According to PBE+D3, chalcopyrite CuGaSe2 (I-42d) has a bulk modulus of 68 GPa. In experiments on it, the bulk modulus is 71 GPa (chalcopyrite).
According to r²SCAN, tetragonal B₂CLuNi₂ (I4/mmm) has an elastic constant C11 of 306 GPa and an elastic constant C33 of 334 GPa. Measurements on it find a C11 of 293.9 GPa (77 K, ultrasonic phase method) and a C33 of 306.8 GPa (77 K, ultrasonic phase method).